crystal; space group; case; experimental value; method; remark; result
gadolinium cobalt boride Gd2Co5B4; Fmmm, #69; -; -; r2SCAN meta-GGA; -; formation energy from the elements -0.42 eV atom⁻¹
CuCN; P63mc; -; -; HSE06 hybrid DFT; -; computed direct band gap 2.59 eV
radium chromium tungsten oxide Ra2CrWO6; I4/mmm, #139; double counting: following, kelvin: 600; -; PBEsol+DMFT at 600 K; -; relative DMFT spectral weight of the magnetic ions at the poorer gap edge (taken as 0 for no gap or a gap set by a wide band) 12 %
CrB-type NiB; -; NSP calculation; -; r2SCAN meta-GGA; -; "elastic shear modulus 121 GPa; modulus of elasticity 317 GPa"
cesium beryllium arsenide CsBe2As2; I4/mmm, #139; -; -; r2SCAN+rVV10; -; "theoretical density 4.70 g/cm^3; formation energy ΔEcp relative to the most competing phases 29 meV per atom; cohesive energy of the solid 3.35 eV atom⁻¹; Fermi-level density of states 0.18 per eV per atom"
half-Heusler HfCoSb; F-43m; -; -; DFT (PBE); -; computed direct band gap 1.85 eV
alpha-SnSe; Pnma, #62; -; band gap = 0.9 eV (orthorhombic); GW (G0W0 from r2SCAN); -; computed energy band gap 1.44 eV
tungsten iron boride WFeB; P-62m, #189; -; -; r2SCAN meta-GGA; -; "theoretical density 13.31 g/cm^3; formation energy ΔEcp relative to the most competing phases 29 meV per atom; cohesive energy of the solid 6.56 eV atom⁻¹; Fermi-level density of states 0.36 per eV per atom"
cesium tin bromide Cs4Sn3Br12; R-3m, #166; -; -; a fit to the RPA's screening (on r2SCAN's bands); -; screening parameter 1.04 Å⁻¹
tin oxide SnO; R-3, #148; -; SnO (P4/nmm): band gap = 0.7 eV (indirect, approximate); DFT (PBE); -; computed energy band gap 1.82 eV
titanium tantalum oxide TiTaO4; P2/c, #13; -; -; r2SCAN meta-GGA; the magnetic order is undecided; "largest atomic magnetic moment 0.67 Bohr magnetons; saturation magnetization 0.17 T; abs((N_↑ − N_↓)/(N_↑ + N_↓)) at EF 100 %; lowest energy among non-FM spin configurations, referenced to FM 1 meV per magnetic atom"
niobium osmium silicide NbOsSi; Pnma, #62; -; -; r2SCAN meta-GGA; -; "theoretical density 11.55 g/cm^3; formation energy ΔEcp relative to the most competing phases -138 meV per atom; cohesive energy of the solid 7.04 eV atom⁻¹; Fermi-level density of states 0.64 per eV per atom"
sodium iron oxide Na3Fe5O9; P2_1, #4; -; Na3Fe5O9 (C2/c): volume = 12.59 Å³/atom (diffraction); r2SCAN+U; -; atomic volume 14.0 Å^3/atom
Mn7ThO12; Pm; -; -; r2SCAN meta-GGA; -; atomic volume 10.4 Å^3/atom
Li2Co2P3O11; P1, #1; -; -; r2SCAN meta-GGA; -; "theoretical density 3.01 g/cm^3; formation energy ΔEcp relative to the most competing phases 29 meV per atom; cohesive energy of the solid 5.13 eV atom⁻¹"
lithium tantalum niobium oxide Li2TaNbO4; P-6m2, #187; -; -; r2SCAN meta-GGA; -; atomic volume 9.5 Å^3/atom